First-principles data

rhombohedral Al1 In1 O3 [#160], uniaxially strained by +0.8% along [0001] / HSE06@PBE / calculated smallest direct gap: 3.853 eV
trigonal C1 N1 Nb1 W1 [#156], biaxially strained by +0.75% in the (0001) plane / PBE / strain normal to the (0001) plane: -0.268 %
trigonal Hf1 Pb2 Sn1 Te6 [#164], under 3 GPa / PBE (remark: doubtful) / lattice constant a: 7.730 Å / mean distance to the nearest neighbour: 3.019 Å
orthorhombic N2 O1 Si2 [#36], biaxially strained by +1% in the (001) plane / MACE-MPA-0 (machine-learned potential) / energy relative to the unstrained cell: 2.597 meV/atom / mean in-plane stress, positive in tension: 3.438 GPa
orthorhombic Mo3 Se8 W1 [#25], in the unit cell of WMo3S8 / HSE06@PBE / calculated smallest direct gap: 1.220 eV
hexagonal C3 In1 Nb4 [#194], uniaxially strained by +0.8% along [0001] / SevenNet-l3i5 (machine-learned potential) / volume: 14 Å³/atom
tetragonal Ge3 Si2 Sn1 [#119], biaxially strained by +1.5% in the (001) plane / PBEsol (remark: without LO-TO splitting) / top optical phonon: 367 cm-1
tetragonal Cd1 Ge1 Na2 O4 [#119], under 3 GPa / PBEsol / volume: 11 Å³/atom
Cr2MoCN2 [Amm2], at 2 GPa / PBE / volume: 9 Å³/atom
orthorhombic As3 Ga4 P1 [#38], (001) biaxial strain, ε_∥ = +3%, ε_⊥ = 0 / PBE0@PBE / calculated band gap: 1.6 eV; vs observed: As3 Ga4 P1 (alloy, F-43m): band gap = 1.72 eV (film, photoluminescence)
trigonal Ga3 In1 N4 [#156] / rSCAN (remark: doubtful: it includes the strain energy of another functional's geometry) / energy of formation: -0.4 eV/atom
trigonal Al3 As5 Ga3 Sb1 [#156], biaxially strained by +1% in the (0001) plane / GFN1-xTB (tight binding) (remark: without LO-TO splitting) / top optical phonon: 346 cm-1
FeMn2 [P-3m1] / rVV10 (remark: doubtful) / density of states within about 0.2 eV of the Fermi level: 1.847 states/eV per atom / mean Fermi velocity: 2.751 10⁵ m/s
dhcp Cu / PBE (remark: doubtful) / mean Fermi velocity: 10.20 10⁵ m/s
trigonal Ga1 In1 P2 [#156] / revPBE / volume: 24 Å³/atom
tetragonal Al2 Lu1 O6 Sc1 [#121] / MACE-MPA-0 (machine-learned potential) (remark: without LO-TO splitting) / top optical phonon: 835 cm-1